DFT results

[HSE06@PBE] Sn₃SO₆ (P2₁/m): calculated band gap = 3.1 eV
[MS2] ordered Cd₀.₇₅Zn₀.₂₅Se (Pm), [100] axis strained uniaxially by +0.8%: calculated band gap = 1.0 eV
[HSE03] alpha-quartz SiO2 (P3121), +3% biaxial strain in the (11-20) plane: calculated band gap = 7.0 eV; vs experimental value: unstrained SiO2 (quartz, P3121): band gap 9.0 eV (approximate)
[LDA] ZnV₂O₆ (C2), pressurized to 10 GPa: calculated band gap = 1.9 eV; vs experimental value: ZnV2O6 (C2): optical gap 2.09 eV (from a Tauc plot for an indirect gap, at an unstated temperature, by diffuse reflectance, on a powder)
[PBE+SOC] Cd₃S₂Se (P2/m), biaxial ε_∥ = -0.8%, (001) plane: calculated band gap = 0.0 eV
[PBE+D3(BJ)] ScBP₂ (P3m1): calculated band gap = 0.0 eV
[HSE06@PBE] CsGaS₂-mC16 (C2/c), [010] axis strained uniaxially by -1%: calculated band gap = 4.1 eV
[PBE] Hf₄AuCu (C2/m), ε_biax = -3% in the (001) plane, all other strains zero: calculated band gap = 0.0 eV
[GW (G0W0@PBE)] w-BAs, biaxial ε_∥ = -1%, (0001) plane: calculated band gap = 1.8 eV; vs experimental value: unstrained BAs (F-43m): band gap 1.8 eV (approximate value)
[HSE06] shandite Ni₃Pb₂S₂, biaxial ε_∥ = +1.5%, (0001) plane: calculated band gap = 0.0 eV
[GW (G0W0@PBE)] zinc-blende InP (F-43m), -1.5% uniaxial strain along [110], other dimensions held: calculated band gap = 1.3 eV; vs experimental value: unstrained InP (cubic (-43m), F-43m): band gap 1.35 eV
[LDA] HgCl₂, freestanding sheet: calculated band gap = 2.4 eV
[PBE+D3(BJ)] Bi₄SbO₄Br (C2/m): calculated band gap = 0.0 eV
[PBE] CuInSSe (Pmm2) (remark: doubtful: the gap is so narrow that the bands may be crossed or inverted): calculated band gap = 0.0 eV; vs experimental value: CuInSSe (I-42d): band gap 1.25 eV (powder, diffuse reflectance)
[HSE06@PBE] ordered Cd₀.₅Zn₀.₅Se (P4̄m2), biaxial ε_∥ = +1%, (001) plane: calculated band gap = 1.7 eV; vs experimental value: unstrained Cd0.5Zn0.5Se (alloy, F-43m): band gap 2.1 eV (experimental value quoted from Adachi's 2009 compilation)
[HSE06] YPaO₄ (I4₁/amd), biaxial ε_∥ = +3%, (001) plane: calculated band gap = 4.2 eV
[HSE06@PBE] hexagonal Ge2Sb2Te5 (P-3m1), -1.6% biaxial strain in the (0001) plane: calculated band gap = 0.6 eV; vs experimental value: unstrained Ge2Sb2Te5 (hexagonal, P-3m1): optical gap 0.5 eV
[PBEsol] Pb2SnTiO6 (P4mm), -3% uniaxial strain along [100], other dimensions held: calculated band gap = 2.3 eV
[HSE06@PBE] W2S3Se (P-6m2), P-6m2 order with 20% unlike pairs: calculated band gap = 1.0 eV
[PBE] Nb2Si2CGe3 (Cmm2): calculated band gap = 0.0 eV
[HSEsol] ordered Sc₀.₇₅Al₀.₂₅N (Cmmm): calculated band gap = 1.2 eV
[PBE] BaGaBO₃Cl₂ (P6₃/m): calculated band gap = 4.4 eV
[PBEsol] YAl₃N₄ (Cmmm), biaxial ε_∥ = -1.5%, (001) plane: calculated band gap = 1.6 eV
[PBE] Li₂TaNbO₆ (R3), biaxial ε_∥ = +3%, (0001) plane: calculated band gap = 4.0 eV
[AM05] ScBi2AlO6 (R3), +3% biaxial strain in the (0001) plane, other dimensions held: calculated band gap = 2.8 eV
[GLLB-SC] spinel Hf₃N₄: calculated band gap = 2.5 eV; vs experimental value: Hf3N4 (I-43d): band gap 1.8 eV (at an unstated temperature, by x-ray absorption and emission)
[PBE0] 4H-Si: calculated band gap = 2.0 eV; vs experimental value: Si (diamond cubic, Fd-3m): band gap 1.12 eV (300 K, absorptance spectroscopy with Tauc analysis)
[PBEsol+D3(BJ)] Li2Au3Cl6 (C2/m), at 4.5 GPa: calculated band gap = 0.0 eV
[r²SCAN] Sn₃Si₃C₂Ge₄ (Pmm2), ε_biax = +2% in the (100) plane, all other strains zero: calculated band gap = 0.0 eV
[GFN1-xTB (tight binding)] AlB4N4P (R3m): calculated band gap = 0.0 eV
[MS2] InAu₃O₂ (R3̄m): calculated band gap = 0.0 eV
[r2SCANh] ScCuS2 (P3m1), at 1.5 GPa: calculated band gap = 1.8 eV; vs experimental value: ScCuS2 (P3m1) at ambient pressure: band gap 2.05 eV (powder, diffuse reflection spectroscopy)